Computed values

## CaNiGeH (space group P4/nmm), (100) biaxial strain, ε = +1%
DFT-PBEsol results
V/N: 15.0 Å³/atom
experimental value: unstrained CaNiGeH (P4/nmm): volume = 15.52 Å³/atom (diffraction)

## Y4Te2Se (space group R-3m)
DFT-PBEsol results
V/N: 27.8 Å³/atom

## Pb3HfNb2O9 (space group Cmmm), +1% [010] uniaxial strain
SevenNet-0 (machine-learned potential) results
V/N: 14.1 Å³/atom

## molybdenum (space group Im-3m), body-centred cubic before optimization
PET-OMat-S (machine-learned potential) results
V/N: 15.8 Å³/atom
experimental value: volume = 15.58 Å³/atom (diffraction)

## Ta3Mo3ZnGe (space group R3), +1.6% [0001] uniaxial strain
DFT-PBE results
V/N: 16.3 Å³/atom

## AgBaF3 (space group Pm-3m)
SevenNet-0 (machine-learned potential) results
V/N: 19.0 Å³/atom

## 3R-TaS2 (space group R3m), at 2 GPa
rev-vdW-DF2 results
V/N: 18.5 Å³/atom
experimental value: TaS2 (Fmm2) at ambient pressure: volume = 35.06 Å³/atom (diffraction)

## PdNi (space group P-3m1)
DFT-PBEsol results
V/N: 12.7 Å³/atom

## CrMoN2 (space group P-3m1), at 8 GPa
DFT-r2SCAN results
remark: doubtful
V/N: 8.8 Å³/atom

## KNbSe2 (space group P63/mmc)
PET-OMAD-S (machine-learned potential) results
V/N: 22.2 Å³/atom
experimental value: volume = 22.34 Å³/atom (diffraction)

## loellingite iron diarsenide
PET-MAD-S 1.6 (machine-learned potential) results
V/N: 15.0 Å³/atom
experimental value: volume = 15.19 Å³/atom (diffraction)

## CdCl2-type nickelous chloride, at 3 GPa
DFT (LDA) results
V/N: 16.8 Å³/atom
experimental value: NiCl2 (R-3m) at ambient pressure: volume = 20.31 Å³/atom (diffraction)

## TaNb3N4 (space group Pmm2)
DFT-r2SCAN results
V/N: 10.9 Å³/atom

## In8Te3Se3S2 (space group P3m1), +2.4% uniaxial strain along [1-100]
PET-OMat-S+D3(BJ) (machine-learned potential) results
V/N: 31.1 Å³/atom

## Mo6SnS8 (space group R-3)
GFN1-xTB (tight binding) results
V/N: 18.7 Å³/atom
experimental value: volume = 18.54 Å³/atom (diffraction)

## Ag2Al3 (space group P-3m1)
PBE+D3(BJ) results
V/N: 17.6 Å³/atom